compound; space group; case; functional; remark; result; experiment
Pd5PtAl2; I4/mmm; -; WC; doubtful: it includes the strain energy of another functional's geometry; formation energy -0.64 eV per atom; -
LaScNi2Ga2; P-3m1; -; DFT-r2SCAN; -; volume 18.4 Å³ per atom; -
(010)-oriented SrO3 surface; Aea2; 12.9 Å thick layer; DFT-PBEsol; -; electron affinity 2.18 eV; -
(001)-oriented BiInS3 surface; Pnma; 6.5 Å thick layer; DFT-PBEsol; -; surface energy 0.15 J/m²; -
Nb5Ga2Sb; I4/mcm; neutral Nb interstitial, periodic cell with 32 atoms; DFT-r2SCAN; -; largest shift of a host atom 0.775 Å; -
Zr2Ni12Si7; P-3; -; r²SCAN+SOC; -; density of states within about 0.4 eV of the Fermi level 0.502 states/eV per atom; -
(110)-oriented Sr2Zn3 surface; Cmce; 9.9 Å thick layer; DFT (LDA); -; density of states within about 0.2 eV of the Fermi level 0.685 states/eV per atom; -
Cs2TlCl5; I4mm; neutral Cs monovacancy, periodic cell with 32 atoms; DFT-r2SCAN; -; "net spin moment of the cell 1 μB; largest spin moment on one atom 0.062 μB"; -
scheelite-type ScVO4; I41/a; neutral Sc vacancy, 24-atom cell; DFT-HSE06; -; "calculated widest gap near the Fermi level 1.683 eV; calculated gap between filled and empty levels 0.447 eV; net spin moment of the cell 3 μB; largest spin moment on one atom 0.524 μB"; undoped ScVO4 (I41/amd): optical gap 3.49 eV (77 K, lowest band of the luminescence excitation spectrum)
Na2Ga2O2SSe; Pm; neutral Se vacancy, 32-atom cell, from the pure elements; DFT-PBEsol; -; formation energy 2.37 eV; -
Au2CuZn4; R-3m; neutral Cu monovacancy, periodic cell with 28 atoms; HISS; doubtful; density of states within about 0.4 eV of the Fermi level 0.205 states/eV per atom; -
KCoCl3; -; (10-10)-oriented film, with a thickness of about 12 Å, orientation given in the ordered crystal's own axes; DFT-HSE06; -; largest spin moment on one atom 2.669 μB; -
NaLiAg4Cl6; Cmmm; -; MS-PBEl; -; volume 22.0 Å³ per atom; -
Sr2RuH6; Fm-3m; -; DFT-r2SCAN; -; "longitudinal speed of sound in a polycrystal 4.811 km/s; transverse speed of sound in a polycrystal 2.849 km/s; elastic Debye temperature 408.4 K"; -
ZnSe; R3m; -; DFT-HSE06; -; "lattice constant a 4.029 Å; lattice constant c 39.56 Å; density 5.172 g/cm³; mean distance to the nearest neighbour 2.468 Å; shortest distance between two atoms 2.467 Å"; ZnSe (F-43m): density 5.27 g/cm³ (300 K)
Zr3GeSi; C2/m; neutral Zr monovacancy (next to 2 Ge and 4 Si), relative to the pure elements, supercell of 30 atoms; PET-OMat-S (machine-learned potential); -; formation energy 3.78 eV; -
V7Sn; I4/mmm; -; DFT (LDA); -; density of states within about 0.2 eV of the Fermi level 1.339 states/eV per atom; -
(110)-oriented AgInSn surface; F-43m; 9.3 Å thick layer; DFT-HSE06; -; calculated band gap 0.00 eV; -
B7P4AsSb2; Cm; neutral B monovacancy (site 5 of 7), relative to the pure elements, supercell of 28 atoms; DFT-r2SCAN; doubtful; formation energy 1.89 eV; -
ZrNi5As; P4/mmm; neutral Ni on the Zr site, relative to the pure elements, supercell of 28 atoms; DFT-PBEsol; -; formation energy 2.07 eV; -
VIrGa; -; (10-10)-oriented film, with a thickness of about 12 Å, orientation given in the ordered crystal's own axes; DFT (LDA); -; calculated band gap 0.00 eV; -
IrAl6Si2; P-62m; (10-10) surface, 5.8 Å film; DFT-PBEsol; -; density of states within about 0.2 eV of the Fermi level 0.363 states/eV per atom; -
(001)-oriented CoCu2Al8 surface; C2/m; 14.9 Å thick layer; HSEsol; doubtful: it includes the strain energy of another functional's geometry; surface energy 1.26 J/m²; -
AuF2; Cmce; -; r²SCAN+D3(BJ); -; volume 15.1 Å³ per atom; -
Ca2YAu3; Cmmm; -; DFT-r2SCAN; -; density of states within about 0.2 eV of the Fermi level 0.581 states/eV per atom; -
(100)-oriented Pt4CuGa surface; C2/m; 22.0 Å thick layer; DFT-r2SCAN; -; work function 5.58 eV; -
Mn2Al5Cd7; C2; -; TASK; -; magnetic moment 0.47 μB per atom; -
PbSnS2; P21/c; -; GW (G0W0@r²SCAN); -; calculated band gap 1.36 eV; PbSnS2 (Pnma): optical gap 1.05 eV
SrCaCu4O6; Pmm2; -; vdW-DF2; -; "reflectance at 589 nm 20.39 %; refractive index at 589 nm 1.639; extinction coefficient at 589 nm 1.127; refractive index at 193 nm 1.528; extinction coefficient at 193 nm 1.077"; -
Ba5Pd2Bi; Fmmm; neutral Pd interstitial, periodic cell with 32 atoms; vdW-DF3-opt2; -; density of states within about 0.4 eV of the Fermi level 0.786 states/eV per atom; -
(101)-oriented PtGaSi surface; P4/nmm; 10.1 Å thick layer; DFT-r2SCAN; -; work function 4.86 eV; -
(100)-oriented FeCo4 surface; I4/m; 9.4 Å thick layer; DFT-PBEsol; -; magnetic moment 1.90 μB per atom; -